| Formula | Symmetry | Case | Method | Remark | Result | measured |
|---|---|---|---|---|---|---|
| SnGeSi4 | Imm2 | at 2 GPa | r2SCAN | - | distance from silicon to the furthest atom in its first coordination sphere 2.536 Å; relative volume change -2.333 % | - |
| In6PSb5 | C222 | at 1.5 GPa | HSE06 | - | calculated band-gap energy 0.52 eV | - |
| ordered K₀.₅Rb₀.₅IBr₀.₅Cl₀.₅ | P1, #1 | - | HSE06 | doubtful | directionally averaged hole effective mass (harmonic mean) 2.285 mₑ | - |
| CdCN2 | R-3m | +1.5% uniaxial strain along [1-100] | r2SCAN | - | volume 13.4 Å3/atom | unstrained CdCN2 (R-3m): volume 13.10 Å³/atom (diffraction) |
| Ta2O5 | Cmmm | +2.4% biaxial strain in the (010) plane | PBEsol | - | lowest zone-centre optic mode frequency (negative when imaginary) -234.3 cm^-1; average ε∞ 5.602; long-wavelength index of refraction (isotropic average) 2.367 | unstrained Ta2O5 (phase not stated): electronic permittivity 4.8, refractive index 2.24 (single crystal, at 514.5 nm) |
| Sc₂Se₃ | P2₁/m, #11 | - | PET-OMat-S (machine-learned potential) | - | volume 25.1 Å3/atom | - |
| Mo2RuRh3Si2 | I4mm | - | PBEsol | - | near-Fermi-level density of states (DOS, window half-width ≈ 0.2 eV) 0.483 states/eV per atom | - |
| CsLiZnF₆ | P312, #149 | under +4.5% shear between [112̄0] and [11̄00] | r2SCAN | doubtful: two programs disagree under PBEsol | min. Zn–1NN distance 1.872 Å | - |